Calculated properties

| Formula | Symmetry | System | Theory | Remark | ΔEf [eV per atom] | experimental value |
|---|---|---|---|---|---|---|
| iridium telluride IrTe2 | No. 12 | - | DFT-r2SCAN | - | -0.36 | - |
| barium zirconium telluride BaZrTe6 | No. 38 | free-standing 2D crystal, 1-layer-thick film | DFT (LDA) | doubtful: it includes the strain energy of another functional's geometry | -0.69 | - |
| AgTe3 | Im-3m | - | revPBE+D3(BJ) | - | 0.00 | - |
| Cu6Te2SSe3 | No. 156 | - | PBE+D3(BJ) | - | -0.05 | - |
| Na2CO3 | C2/m | - | PBE+D4 | - | -1.76 | formation enthalpy -1131 kJ/mol (298 K) |
| w-BN | - | - | DFT-PBE | - | -1.16 | formation enthalpy -263.2 kJ/mol (powder, 298.15 K, fluorine bomb calorimetry) |
| Sc2CN | No. 123 | - | DFT-PBE | - | -1.02 | - |
| phenacite-type Ge3N4 | - | - | DFT-r2SCAN | doubtful: it includes the strain energy of another functional's geometry | -0.17 | Ge3N4 (phase not stated): formation enthalpy -65.3 kJ/mol (298 K) |
| TiTaC2 | R-3m | - | rev-vdW-DF2 | doubtful: it includes the strain energy of another functional's geometry | -0.87 | - |
| TiAg | C2/m | - | DFT-PBE | - | 0.08 | TiAg (P4/nmm): formation enthalpy -3.199 kJ/mol (powder, direct synthesis calorimetry) |
| titanium tin sulfide TiSnS4 | No. 74 | - | DFT-r2SCAN | doubtful: it includes the strain energy of another functional's geometry | -0.94 | - |
| HfSi2N4 | No. 122 | - | MACE-MPA-0 (machine-learned potential) | - | -1.16 | - |
| GaAlNP | No. 31 | - | SCAN | doubtful: it includes the strain energy of another functional's geometry | -0.55 | - |
| AlB3N4 | No. 38 | - | DFT-PBE | - | -0.90 | - |
| SnZnSe2 | R3m | sheet, 1 layer | r²SCAN+D3(BJ) | doubtful: it includes the strain energy of another functional's geometry | -0.42 | - |
| Ag-Cu-Sn compound AgCu2Sn | No. 63 | - | DFT-r2SCAN | - | 0.09 | - |